Computed values

With PBE+D3(BJ), we obtain for ZrSSe in C2/m, monoclinic an average volume per atom of 23.2 A^3/atom.
With GGA-PBE, we obtain for a (110) slab of HfSnS4 in Imma, orthorhombic (film 10.4 angstroms in thickness) a mean nearest-neighbor separation of 2.466 Å, a film thickness (nucleus to nucleus) of 8.690 Å and a minimum nearest-neighbour distance of 2.409 Å.
Calculations on a neutral vacancy on the silicon sublattice (site 7 of 8) in GeSi4 in Cm, monoclinic (30 atoms/cell) with BLYP (remark: doubtful) yield a net magnetic moment of the simulation cell (spin only) of 0.471 μB and a highest spin moment of any atom of 0.102 μB.
Calculations on a (11-20) slab of Zn4SSe3 in R3m, rhombohedral (film 7.9 angstroms in thickness) with GGA-PBEsol yield a theoretical E_g (direct) of 2.035 eV.
With PBE0@PBE, we obtain for W2S3Se in C2/m, monoclinic a theoretical energy gap of 1.95 eV.
Calculations on the (100) surface of LaRhSi3 in I4mm (6.4 Å film) with GGA-PBEsol (remark: doubtful) yield an average DOS within approximately ±0.2 eV of the Fermi level of 0.437 states/eV per atom.
Calculations on the (100) surface of SnSi in Pmma (8.6 Å film, hydrogen-capped) with PW91 yield a WF of 4.13 eV.
With RPBE, we obtain for a (110) slab of AlAs (aluminum arsenide) (film 16.2 angstroms in thickness) an E_vac − E_VBM of 5.12 eV. When AlAs (F-43m) is measured, the ionisation energy is 6 eV.
With DFT-LDA, we obtain for a (100) slab of SnO2 (tin dioxide) in P4_2/nmc, tetragonal (film 7.2 angstroms in thickness) an E_vac − E_CBM of 6.80 eV. Experimentally, SnO2 (P42/mnm) has an electron affinity of 4.8 eV.
Calculations on TiNbW2Al12 in I4/mmm, tetragonal with DFT-LDA (remark: doubtful: it includes the strain energy of another functional's geometry) yield a formation energy per atom of -0.29 eV per atom.
With GGA-PBEsol, we obtain for Nb2C (diniobium carbide) in P-3m1, trigonal (at a (0001) biaxial strain of -1%) a lattice parameter a of 3.079 Å and a lattice parameter c of 4.975 Å. As measured, unstrained Nb2C (Mo2C type, pseudohexagonal, P-3m1) has a = 3.128, c = 4.974 Å.
With PW91, we obtain for a (11-20) slab of TiSiC2 in P6_3mc, hexagonal (film 8.1 angstroms in thickness) an E_vac − E_VBM of 4.03 eV.
Calculations on Cs2InAlBrCl5 in I4mm, tetragonal with SevenNet-0+D3(BJ) (machine-learned potential) yield an average volume per atom of 31.5 A^3/atom.
With rev-vdW-DF2, we obtain for a nanosheet of Pt3S2Se4 in C2/m, monoclinic (2-layer) a mean nearest-neighbor separation of 2.455 Å, a distance between the outermost atomic planes of 8.098 Å and a mean interlayer distance of 5.212 Å.
Calculations on a sheet of ZrNCl in R-3m (2 layers) with HSE yield a theoretical energy gap of 2.82 eV. Experiment gives bulk ZrNCl (R-3m) a band gap of 3.0 eV.
With GGA-PBEsol, we obtain for the (11-20) surface of CoCu in P-6m2 (9.9 Å film) a surface energy σ of 2.30 J/m^2.